| Compound | Space group | Case | Functional | Result | experiment |
|---|---|---|---|---|---|
| Cu2RbS4V | Ama2 | - | HSE06 | calculated minimum vertical gap between the valence and conduction bands 2.23 eV; calculated Eg (with SOC) 2.14 eV | band gap 1.45 eV (optical measurement) |
| Br2ORb4 | I4/mmm | start: r²SCAN | GW (G0W0@r2SCAN) | calculated band gap 2.6 eV | - |
| BaNi4O8 | R-3m | - | r2SCAN+U | ρ_calc 4.68 g/cm3; energy above the lowest-energy combination of other phases 41 meV atom⁻¹ | - |
| Cs2F6Si | Fm-3m | - | HSE06 | calculated minimum vertical gap between the valence and conduction bands 9.33 eV | - |